* Si<sub>5</sub>Sn (space group P3m1): HSE06 formation energy per atom 0.11 eV atom⁻¹
* Pb<sub>3</sub>S<sub>2</sub>Se (space group P-3m1): PBEsol G<sub>H</sub> 31.93 GPa, VRH-averaged elastic modulus E 80.87 GPa, C<sub>11</sub> 98.42 GPa, C<sub>12</sub> 29.99 GPa, C<sub>13</sub> 45.01 GPa
* Sn5Si3 (space group P-43m): PET-OMat-S (machine-learned potential) bulk modulus B<sub>0</sub> 46 GPa
* AuCu<sub>2</sub>Sn (space group I-4m2): r2SCAN near-Fermi-level density of states (DOS, window half-width ≈ 0.2 eV) 0.253 states/eV per atom, orientationally averaged unscreened plasma frequency 6.906 eV, in-plane Drude plasma frequency 7.103 eV, Drude plasma frequency for light polarized along c 6.493 eV, direction-averaged ρλ 10.91 10⁻¹⁶ Ω m², basal-plane resistivity scaling figure of merit (ρ<sub>0λ</sub>) 10.78 10⁻¹⁶ Ω m²
* alpha-dilithium oxide, +3% uniaxial strain along [111]: LDA directionally averaged hole effective mass (harmonic mean) 1.374 m_0, strain energy 3.227 meV atom⁻¹, σ<sub>uniaxial</sub> (tensile > 0) 4.412 GPa
* ReCu<sub>4</sub>In (space group F-43m): HSE06 longitudinal acoustic velocity (polycrystalline average) 4.447 km/s, S-wave velocity of the polycrystalline material 2.061 km/s, θ<sub>D</sub> from the mean sound velocity 290.2 K
* In4GaN5 (space group I-4): HSE06 calculated electronic band gap 0.90 eV [expt.: Ga0.2In0.8N (alloy, P63mc): band gap = 0.98 eV (film, 10 K, photoluminescence)]
* Zr<sub>5</sub>Mo (space group C2/m), +2.4% biaxial strain in the (001) plane: r2SCAN lowest optical phonon frequency at Γ (imaginary shown as negative) -42.63 cm^-1
* Mg2AuN (space group R3m, #160): r2SCAN formation energy per atom -0.71 eV atom⁻¹
* HfTeSe (space group C2/m): r2SCAN+D3(BJ) formation energy per atom -1.27 eV atom⁻¹
* NbSnSeTe<sub>3</sub> (space group P3m1): r2SCAN+rVV10 volume 28.0 Å3/atom
* PdAlSn (space group F-43m): PBEsol near-Fermi-level density of states (DOS, window half-width ≈ 0.2 eV) 0.327 states/eV per atom, mean Fermi speed 10.24 10⁵ m/s, G<sub>H</sub> 32.39 GPa, VRH-averaged elastic modulus E 88.20 GPa, C<sub>11</sub> 142.8 GPa, C<sub>12</sub> 88.13 GPa
* TiRh2Ga (space group P4/mmm): r2SCAN calculated electronic band gap 0.00 eV
* Zr2Pd (space group C2/m): MS-PBEl (remark: doubtful: it includes the strain energy of another functional's geometry) formation energy per atom -0.53 eV atom⁻¹
* ordered Mg<sub>0.5</sub>Cd<sub>0.25</sub>Zn<sub>0.25</sub>Se<sub>0.25</sub>S<sub>0.75</sub> (space group Cm): HSE06 (remark: doubtful: it includes the strain energy of another functional's geometry) ΔE<sub>mix</sub> vs. Cm Mg<sub>2</sub>CdZnSe<sub>4</sub> and Cm Mg<sub>2</sub>CdZnS<sub>4</sub> 4.556 meV atom⁻¹
* FePtNi<sub>10</sub> (space group C2/m): EAM (force field) G<sub>H</sub> 77.34 GPa, VRH-averaged elastic modulus E 204.0 GPa, highest Γ-point phonon frequency of the simulation cell 315.0 cm^-1, ΔE<sub>mix</sub> vs. Cmmm FeNi<sub>5</sub> and Cmmm PtNi<sub>5</sub> -6.171 meV atom⁻¹, polycrystalline Poisson's ratio ν (Hill average) 0.319, longitudinal acoustic velocity (polycrystalline average) 5.255 km/s